Simulation summary

Nb3W2Mo in P2/m, no. 10, uniaxially strained by +0.75% along [001]; PET-OMat-S (machine-learned potential); energy relative to the unstrained structure 0.535 meV/atom; axial stress under uniaxial loading (tensile positive) 1.280 GPa
anatase TiO2 in I41/amd; r²SCAN; shear modulus (VRH average) 63.27 GPa; E_VRH 171.4 GPa; stiffness matrix element C11 370.1 GPa; stiffness matrix element C12 150.2 GPa; stiffness matrix element C13 150.0 GPa; stiffness matrix element C33 207.8 GPa; vs measured: TiO2 (phase not stated): Young's modulus 290 GPa (ceramic); TiO2 (rutile, P42/mnm): shear modulus 112.04 GPa (single crystal, 298 K, Hill average from single-crystal constants, ultrasonic pulse)
AgCuGa in Cc; GGA-PBEsol; theoretical density 9.261 g/cm3; average distance from each atom to its closest neighbor 2.625 angstrom; lattice parameter a 8.106 angstrom; unit-cell parameter b 4.811 angstrom; unit-cell parameter c 5.304 angstrom; lattice angle β of the conventional cell 123.3 degrees
In3AlPN3 in P3m1, no. 156; LDA; E_form -0.34 eV per atom
Hf4RhIn in P4/mmm, no. 123; SG4; density of states within about 0.2 eV of the Fermi energy 0.686 states/eV per atom
B2PSb in P-4m2, no. 115, strained +2.25% in shear between [110] and [001]; GGA-PBEsol; minimum optical phonon frequency ω_min at the Γ point (imaginary modes negative) 203.1 cm-1; lattice thermal conductivity (κxx + κyy + κzz)/3 at 300 K 183.4 W/mK; phonon thermal conductivity κph in the plane normal to c at 300 K 208.0 W/mK; c-axis lattice thermal conductivity at 300 K 134.2 W/mK; directionally averaged lattice thermal conductivity at 300 K without isotope scattering 237.1 W/mK
Y2RuFeZn in Imm2, no. 44; GGA-PBEsol; density of states within about 0.2 eV of the Fermi energy 0.783 states/eV per atom; spin polarization near the Fermi level -19.36 %; shear modulus (VRH average) 38.91 GPa; E_VRH 103.2 GPa; largest atomic spin magnetic moment 1.653 μ_B; Poisson's ratio from the Hill-averaged bulk and shear moduli 0.326
POFCl2 in P2_1/c, no. 14, at 8 GPa; G0W0+BSE; Eb^exc of the direct-exciton ground state 2.228 eV; lowest dipole-allowed exciton energy 7.464 eV; index of refraction n at a wavelength of 589 nm accounting for electron-hole attraction 1.744
ordered Ge0.2Si0.8C in I-4m2, no. 119; r²SCAN (remark: without LO-TO splitting); maximum zone-center phonon frequency (no LO-TO splitting) 929 cm-1
Mg3BeSeTe3 in Pmm2, no. 25; r²SCAN; conduction-band effective mass 0.27 m₀
ordered Ga0.75Al0.25P0.25As0.75 in Pmm2, no. 25, (001) in-plane biaxial strain of +1.5%; PET-OMAD-S (machine-learned potential); energy relative to the unstrained structure 3.108 meV/atom; average in-plane stress (tensile positive) 1.470 GPa
ZrCu5 in P6/mmm, no. 191; HSE; E_form -0.01 eV per atom
MgTiSe3 in R-3, no. 148; GGA-PBEsol (remark: doubtful: the gap is so narrow that the bands may be inverted); harmonic mean of the directional hole effective masses 0.272 m₀
Ag2MnPbSe4 in I-42m; GGA-PBEsol (remark: doubtful: it relaxed to a cell whose proportions differ from the given one's by over 8%; without LO-TO splitting); maximum zone-center phonon frequency (no LO-TO splitting) 261 cm-1
RbSrSb in P4/nmm, no. 129; GGA-PBEsol (remark: doubtful); average high-frequency dielectric constant 6.259; mean long-wavelength refractive index 2.502
LaMnCoP2 in I-4m2, no. 119, keeping the SrMnCoP2 lattice; PBEsol+DMFT; largest local d moment surviving at long times in the paramagnet 0.401 μ_B; largest instantaneous d-shell moment m_inst 1.940 μ_B; m*/m_band 1.280
NiAs-type magnesium telluride, (0001) in-plane biaxial strain of +1%; GGA-PBEsol; average volume per atom 26.1 A^3/atom; vs measured: unstrained MgTe (P63mc): volume 32.42 Å³/atom (diffraction)
nickel(II) telluride in R-3m, no. 166, uniaxially strained by +2% along [1-100]; r²SCAN+D3(BJ); minimum optical phonon frequency ω_min at the Γ point (imaginary modes negative) 79.48 cm-1
Ge5C3 in R3m, no. 160, keeping the Si5C3 lattice; GGA-PBEsol; density of states within about 0.2 eV of the Fermi energy 0.228 states/eV per atom
Cu2NiZrO4 in P2/m, no. 10; PET-OMat-S (machine-learned potential); shear modulus (VRH average) 44.68 GPa; E_VRH 120.1 GPa; Poisson's ratio from the Hill-averaged bulk and shear moduli 0.344; longitudinal wave velocity of the polycrystalline aggregate 5.818 km/s; aggregate shear-wave velocity VS 2.835 km/s; Debye characteristic temperature from elastic data 406.1 K
ordered Mg0.25Zn0.75S0.75Se0.25 in R3m, no. 160; GGA-PBEsol; minimum optical phonon frequency ω_min at the Γ point (imaginary modes negative) 44.23 cm-1; average high-frequency dielectric constant 5.840; mean long-wavelength refractive index 2.417; extraordinary minus ordinary refractive index -0.038
PNbO4 in I41/a; r²SCAN; average volume per atom 9.7 A^3/atom
SrHfPtAs2 in I-4m2, no. 119; HSE; average volume per atom 22.8 A^3/atom
HfPdCuGa in F-43m, no. 216; vdW-DF2; calculated bandgap energy 0.00 eV